Compound, Space group, System, Theory, Remark, Result, observed
cubic perovskite barium metastannate, -, -, MS2, -, mean atomic volume 14.1 Å³ per atom, volume = 13.87 Å³/atom (diffraction)
SrAu2Zn, R-3m, on the lattice of SrRh2Zn, r²SCAN, -, lowest ω_opt(Γ) (< 0 if imaginary) 72.97 1/cm; phonon-limited in-plane resistivity ρab at room temperature 8.568 uOhm cm; phonon-limited electrical resistivity ρc at room temperature 39.00 uOhm cm; λ 0.379; electron mean free path at room temperature 11.92 nm, -
GaNbHfC, P-3m1, -, SevenNet-l3i5 (machine-learned potential), without LO-TO splitting, ω_max(Γ) 527 1/cm, -
Bi3Sn2Ag, Cc, -, optB88-vdW, -, electronic density of states near the Fermi level (within about 0.4 eV) 0.238 states/eV per atom, -
Pd3Hf, Pm-3m, -, MACE-MPA-0 (machine-learned potential), -, mean atomic volume 16.1 Å³ per atom, Pd3Hf (P63/mmc): volume = 15.57 Å³/atom (diffraction)
RbK2PS4, I-42m, -, PBEsol, -, formation energy from the elements -0.97 eV atom⁻¹, -
Cu2MgSiS4, I-42m, -, PET-OMat-S (machine-learned potential), without LO-TO splitting, ω_max(Γ) 486 1/cm, -
NbRu3Si4, R3, -, PBEsol+DMFT, -, computed energy gap 0.00 eV, -
Sn2Cu, Fm-3m, -, rSCAN, doubtful: it includes the strain energy of another functional's geometry, formation energy from the elements 0.10 eV atom⁻¹, -
BeTe, F-43m, -1.5% uniaxial strain along [001], r²SCAN, -, mean atomic volume 22.5 Å³ per atom, -
Hg3S2Se, Immm, -, LDA, -, electronic density of states near the Fermi level (within about 0.2 eV) 0.446 states/eV per atom, -
AlZn2Cd4, I4/mmm, -, PBEsol, -, electronic density of states near the Fermi level (within about 0.2 eV) 0.356 states/eV per atom, -
TlRb2KCl6, R-3, -, PBEsol, -, static dielectric constant κ 7.1, -
NaTaOCl4, C2, -1.6% biaxial strain in the (100) plane, LDA, -, mean atomic volume 20.5 Å³ per atom, -
PtSnHfSe6, R3, "biaxial ε∥ = +2.4%, (0001) plane", HSE06+D3(BJ), -, computed energy gap 0.74 eV, -
Na6AsPS8, Pm, -, PET-MAD-S 1.6 (machine-learned potential), -, formation energy from the elements -0.96 eV atom⁻¹, -